- Hf₂NZn (space group P6₃/mmc, no. 194), at a pressure of 6 GPa: r2SCAN density of states within about 0.2 eV of the Fermi energy 0.374 states/eV per atom
- YMgAl (space group P-62m): LAK E_form -0.22 eV per atom
- Au₂CuIn₆Pd₃ (space group R3̄, no. 148): LDA V/N 19.6 A^3/atom
- AgCd2InS4 (space group I-42m), -4.5% biaxial strain in the (001) plane: HSE06 frequency of the lowest Γ-point optical mode (negative values denote imaginary frequencies) 43.58 1/cm
- AlSb (space group P6₃/mmc, no. 194), (0001) biaxial strain, ε∥ = +2%, ε⊥ = 0: LDA (remark: without LO-TO splitting) highest-frequency Γ mode without LO–TO splitting 276 1/cm; vs experiment: unstrained AlSb (F-43m): highest zone-centre phonon 319 cm⁻¹ (infrared reststrahlen reflectivity)
- BGa₂N₅Sc₂ (space group Imm2, no. 44): TASK directionally averaged hole effective mass (harmonic mean) 0.969 m0
- fluorite-type NiSi₂: GAM frequency of the lowest Γ-point optical mode (negative values denote imaginary frequencies) 367.0 1/cm
- AsCdP (space group I2₁2₁2₁, no. 24): r2SCAN V/N 23.9 A^3/atom